Sc2Rh2H (P4/mmm) by r²SCAN => formation energy -0.88 eV/atom
YbMgCu4 (F-43m, no. 216) by r²SCAN => formation energy -0.20 eV/atom
BaPtAs (P-6m2, no. 187) by PBEsol with the coupling to phonons, with spin-orbit coupling => Sommerfeld coefficient with SOC 9.39 mJ/(mol K²)
NaCuZrS3 (Cmcm) by HSE06 => calculated bandgap 1.38 eV [experiment: band gap 1.4 eV (powder, diffuse reflectance)]
Na32PdO15 (Im-3m), gap: G0W0 by the Bethe-Salpeter equation (on r²SCAN's bands, from G0W0's gap) => calculated lowest dipole-allowed excitonic transition energy (using the G_0W_0 gap) 2.76 eV
CoSe2Cl2 (P2/m, no. 10), wavelength: 2000, thickness: 10 by r²SCAN+rVV10 => C*ab 5, integrated solar absorptance A_sol of an optically flat surface 61 %, visible light transmittance of a film 10 nm thick 53 %, spectral bandwidth of optical hyperbolicity 1.09 eV, variation of reflectance R with polarisation at 2000 nm 67 points
thortveitite-type Mg2As2O7 (C2/m) by an optimally tuned hybrid (PBE-based) => tuned short-range exact-exchange mixing parameter 32.3 %, position variance ⟨r²⟩ − ⟨r⟩² of the tuning Wannier function 0.84 Å²
MoZn9 (R-3m, no. 166) by a learned potential, Reuss's bound at 300 K, on a structure that the potential relaxed and DFT didn't => Reuss-averaged bulk modulus BR at 300 K (ML potential) 92.5 GPa